## Ti3RuZn2 [P4/mmm], +3% axial strain along [001] at fixed cross-section
HSE06 hybrid DFT results
calculated electronic band gap: 0.0 eV

## YPt2B2 [Fddd]
HISS+SOC results
calculated electronic band gap: 0.0 eV

## NaAgMnTe2 [Cm], at 1 GPa
HSE06 hybrid DFT results
calculated electronic band gap: 1.9 eV

## ZnHfO3 [R-3]
r2SCANh results
calculated electronic band gap: 5.6 eV

## Ta4Pt5Pd [P4/mmm]
MS1 results
calculated electronic band gap: 0.0 eV

## CS2 [Pa-3], (001) plane strained biaxially by +1.6%
rev-vdW-DF2 results
calculated electronic band gap: 3.0 eV

## SrGaSiH [P3m1], -2.4% biaxial strain in the (10-10) plane
HSE06 hybrid DFT results
calculated electronic band gap: 0.8 eV

## SrY2S4 [P2/m]
HSE12s results
calculated electronic band gap: 2.6 eV
measured: SrY2S4 (orthorhombic, Pnma): band gap = 3.1 eV

## Na2FeSnS4 [Fmm2], constrained to the Ag2FeSnS4 lattice
DFT (PBEsol) results
calculated electronic band gap: 0.2 eV
measured: unstrained NaSn0.5Fe0.5S2 (alloy, trigonal, R-3m): band gap = 1.5 eV (powder)

## H2TeAsF5 [P2_1]
HSE06+D3(BJ) results
remark: doubtful: the cells may differ in a second way, such as a distortion that only some of them made, so their differences needn't come from the stated change
calculated electronic band gap: 4.2 eV

## Co2AgAl3 [P3m1], on the lattice of Co2CuAl3
DFT (PBEsol) results
calculated electronic band gap: 0.0 eV

## WMn2Ge [P4/mmm], (001)-plane biaxial strain: +2.25%, cell clamped out of plane
HSE06 hybrid DFT results
calculated electronic band gap: 0.0 eV

## ordered Ta0.3Nb0.7 [C2/m], (010) plane strained biaxially by -0.5%
HSE06 hybrid DFT results
calculated electronic band gap: 0.0 eV

## Ta5WCo4 [P4/mmm], constrained to the Ta5WMo4 lattice
r2SCAN meta-GGA results
calculated electronic band gap: 0.0 eV

## ZrSn3Se8 [P-3m1], +2.25% shear strain between [11-20] and [0001]
DFT-LDA results
remark: doubtful: the gap is so narrow that the bands may be crossed or inverted
calculated electronic band gap: 0.1 eV

## Ca5MgSe6 [P-62m]
GLLB-SC results
calculated electronic band gap: 4.5 eV

## Sc2Ge2O7 [C2/c]
HSE06 hybrid DFT results
calculated electronic band gap: 6.3 eV

## CuPN2 [I-42d], +1.6% biaxial strain in the (100) plane
DFT-LDA results
calculated electronic band gap: 1.9 eV

## ordered CuLuSe1.75S0.25 [Imm2]
DFT (PBEsol) results
calculated electronic band gap: 1.1 eV

## ilmenite ZnSnO3, +1% uniaxial deformation along [0001]
PBE0@PBE results
calculated electronic band gap: 4.0 eV
measured: unstrained ZnSnO3 (R-3): band gap = 3.7 eV (powder, optical absorption)

## ordered In0.75Ga0.25P0.75Sb0.25 [Cm], +3% uniaxial deformation along [010]
LAK results
calculated electronic band gap: 0.4 eV

## BaEuIrZn6 [P3m1], constrained to the BaCaIrZn6 lattice
BEEF-vdW results
calculated electronic band gap: 0.0 eV

## KAlO2 [Pbca]
r2SCAN meta-GGA results
calculated electronic band gap: 4.9 eV

## NbRu [Pm-3m], on the lattice of VRu
r2SCAN+SOC results
calculated electronic band gap: 0.0 eV